Calculated properties

Q: What does r2SCAN meta-GGA give for CrNiP in Pnma (remark: not the ground state; doubtful)?
A: The average volume per atom is 11.8 Å^3/atom.

Q: What does DFT-LDA give for monoclinic germanium disulfide in P2₁/c, #14?
A: The average volume per atom is 22.3 Å^3/atom.
Measurements on GeS2 (I-42d) find a volume of 22.88 Å³/atom (diffraction).

Q: What does r2SCAN meta-GGA give for monoclinic Mg₆YSc₃Co₄ in Cm, #8?
A: The average volume per atom is 19.7 Å^3/atom.

Task: estimate the DFT-LDA result for cubic cobalt digermanide in Fm3̄m, #225.
Answer: average volume per atom 14.1 Å^3/atom